Calculated properties

PBE+D3(BJ) run on AuAlBr4 in R-3m finished: electronic DOS in a window of about ±0.2 eV centered on the Fermi energy = 0.925 states/eV per atom
MACE-MPA-0 (machine-learned potential) run on CuPt-ordered InGaP2 in R3m, -1.5% biaxial strain in the (0001) plane (remark: without LO-TO splitting) finished: ω_max(Γ) = 345 cm⁻¹; vs observed: unstrained InGaP2 (alloy, F-43m): highest zone-centre phonon = 372 cm⁻¹ (infrared transmission)
r²SCAN+rVV10 run on boron nitride in P-6m2, biaxially strained by +1% in the (0001) plane (remark: doubtful: the k-points may have missed a band edge, or a crossing of bands) finished: electron band mass = 0.79 m_e
PBEsol run on copper monochloride in I4_1/amd, uniaxial strain ε = +2.4% along [100] finished: c-axis lattice parameter = 8.702 Å, theoretical density = 4.029 g/cc, average distance from each atom to its closest neighbor = 2.124 Å, d_min(Cu–first shell) = 2.123 Å, longest Cu bond length in the first coordination shell = 2.125 Å, average transverse strain = -0.713 %; vs observed: unstrained CuCl (cubic, F-43m): density = 4.14 g/cm³ (298 K)
PBEsol run on Ni2AlSb in P4mm, biaxially strained by -1.5% in the (100) plane finished: electronic DOS in a window of about ±0.2 eV centered on the Fermi energy = 0.420 states/eV per atom, mean carrier speed at the Fermi energy = 4.749 10⁵ m/s
r²SCAN+rVV10 run on MgCdZn2O4 in P4mm finished: electronic DOS in a window of about ±0.2 eV centered on the Fermi energy = 0.055 states/eV per atom
SCAN run on anhydrous calcium sulfate in F-43m, P = 3 GPa (remark: doubtful: the differences between the cells may be largely numerical noise or rounding) finished: harmonic mean of the directional hole effective masses = 3.760 m_e
revPBE run on MgGeO2 in Cmc21 finished: electron band mass = 0.41 m_e
PBEsol run on Ga2PN in P-4m2, P = 8 GPa (remark: without LO-TO splitting) finished: ω_max(Γ) = 527 cm⁻¹
LDA run on CuIn in R-3m, P = 15 GPa finished: cell volume per atom = 14.8 Å^3/atom
LDA run on ferroelectric orthorhombic hafnium(IV) oxide (remark: doubtful: it includes the strain energy of another functional's geometry) finished: structural energy difference relative to the Pbca form = 7.66 meV per atom
AM05 run on Ni2AuSn in Fm-3m finished: electronic DOS in a window of about ±0.2 eV centered on the Fermi energy = 0.565 states/eV per atom, mean carrier speed at the Fermi energy = 6.277 10⁵ m/s
PBE run on RbBa2PCl2 in P-6m2 finished: calculated E_gap = 1.30 eV
PBE run on wurtzite boron monophosphide, uniaxial strain ε = +3% along [11-20] finished: a-axis length = 3.213 Å, c-axis lattice parameter = 5.296 Å, theoretical density = 2.883 g/cc, average distance from each atom to its closest neighbor = 1.965 Å, d_min(B–first shell) = 1.965 Å, longest B bond length in the first coordination shell = 1.993 Å; vs observed: unstrained BP (cubic, F-43m): density = 2.9 g/cm³ (298 K)
PBE run on Hf2Si2PCl in P4mm (remark: without LO-TO splitting) finished: ω_max(Γ) = 322 cm⁻¹
PBE+D3(BJ) run on CuAu-I ordered InGaAs2 finished: cell volume per atom = 25.7 Å^3/atom